DFT results

Formula & Symmetry & Case & Functional & Remark & Result & lab value \\
\hline
MnSb₂Te₄ & R3̄m, #166 & - & r2SCAN+rVV10 & - & formation enthalpy -0.2 eV per atom & - \\
PbTiSiO5 & Fmmm & - & hybrid DFT (HSE06) & - & calculated smallest valence-to-conduction band separation at the same k-point 4.13 eV & - \\
BaTcO₃Cl₃ & P31c, #159 & - & r2SCAN+rVV10 & - & average volume per atom 23 Å³ per atom & - \\
Lu₅B₃O₁₂ & P6₃/m, #176 & - & PBE0 & - & formation enthalpy -3.2 eV per atom & - \\
CdSi₄P₄Te & P2₁/m, #11 & - & r2SCAN+rVV10 & - & formation enthalpy -0.2 eV per atom & - \\
cubic ZrH₂ & - & - & DFT (r2SCAN) & - & formation enthalpy -0.6 eV per atom & ZrH2 (I4/mmm): formation enthalpy -169 kJ/mol, or -0.5839 eV/atom (single crystal, 298 K) \\
Hf₂Zr₃GaAl₃ & P6₃/mcm, #193 & - & DFT (r2SCAN) & - & density ρ 7.35 g/cm³; energy relative to the most stable decomposition products 69 meV/atom; E_coh 5.30 eV per atom; DOS at the Fermi level 0.78 per eV per atom & - \\
Hf₃N₄ & Pnma, #62 & - & DFT (r2SCAN) & - & formation enthalpy -1.9 eV per atom & - \\
Te2Br & Imm2 & - & r2SCAN+rVV10 & - & average volume per atom 34 Å³ per atom & Te2Br (Pnma): volume 31.98 Å³/atom (diffraction) \\
KCaBi & P4/nmm & start: HSE06 & G0W0 from HSE06 & - & lowest direct HSE06+G0W0 bandgap 2.11 eV; minimum direct gap minus fundamental gap (G0W0 on HSE06) 0.13 eV & - \\
Cs₆InSb₃ & P2₁/m, #11 & - & DFT-PBE & - & net magnetization 0.0 Bohr magnetons per atom & - \\
Ca₄FeO₅ & R3̄m, #166 & - & r2SCAN+U & the magnetic order is undecided & largest atomic magnetic moment 3.56 μB; J_s 0.36 T; energetic preference for ferromagnetism over the lowest-lying alternative ordering 0.0 meV per magnetic atom & - \\
Na₂TcI₆ & C2/m, #12 & - & r2SCAN+rVV10 & - & formation enthalpy -0.7 eV per atom & - \\
LaCe₂I₂Br₅ & I4/mmm, #139 & - & hybrid DFT (HSE06) & - & average volume per atom 33 Å³ per atom & - \\
BaEuTe₄ & P4/nbm, #125 & - & DFT-PBE & - & formation enthalpy -1.2 eV per atom & - \\
La₂GaPS₆ & Pc, #7 & - & hybrid DFT (HSE06) & - & calculated bandgap energy 2.9 eV & - \\